Benchmark for PrMn2Ge2 (I4/mmm)

Lattice constant a
- calculated, PBEsol: 3.946 Å
- measured: 4.117 Å (ThCr2Si2 type, powder, X-ray diffraction)
- measured: 4.123 Å

Net moment
- calculated, mBEEF: 1.752 μB/atom
- calculated, MS1: 1.318 μB/atom
- calculated, PBEsol+U: 1.188 μB/atom
- calculated, r2SCAN: 2.059 μB/atom
- calculated, BLYP+U: 1.209 μB/atom
- calculated, HSE06: 1.944 μB/atom
- calculated, MS-PBEl: 1.252 μB/atom
- measured: 1.18 μB (saturation moment per atom, single crystal, 0 K, magnetization)

Debye temperature
- calculated, r2SCAN: 351 K
- measured: 306 K (polycrystal, calorimetric, heat capacity)

Lattice constant c
- calculated, PBEsol: 10.6 Å
- measured: 10.902 Å (ThCr2Si2 type, powder, X-ray diffraction)
- measured: 10.92 Å